Task: estimate the DFT-PBE result for LaEuMg [Fmmm, No. 69].
Answer: maximum atomic magnetic moment μ_max 7.04 μ_B, net magnetization 0.00 T, spin polarization ratio at the Fermi energy (absolute value) 0.0 % and energy by which FM order is favored over the best competing order -27 meV per magnetic atom

Task: estimate the DFT-r2SCAN result for Cs2Li5Zn2Cl11 [C2, No. 5].
Answer: E_f -1.88 eV per atom

Task: estimate the DFT-PBE result for PbIF7 [P-421m, No. 113].
Answer: theoretical energy band gap 3.39 eV

Task: estimate the DFT-r2SCAN result for RhNbO4 [Imma, No. 74].
Answer: ρ 6.58 g/cc and atomization energy per atom 5.92 eV per atom

Measurements on BiI3 (R-3) find a volume of 42.23 Å³/atom (diffraction).
Q: What does r2SCAN+D4 give for rhombohedral BiI3?
A: The cell volume per atom is 44.1 Å³ per atom.

Q: What does r2SCAN+rVV10 give for Mg(BH4)2 [P-3m1, No. 164]?
A: The net magnetic moment μ is 0.00 μB/atom.

Q: What does DFT-r2SCAN give for Cr2TaO6 [P42/mnm, No. 136]?
A: The cell volume per atom is 10.3 Å³ per atom.

Q: What does r2SCAN+rVV10 give for Nb2AuC [P63/mmc, No. 194]?
A: The net magnetic moment μ is 0.00 μB/atom.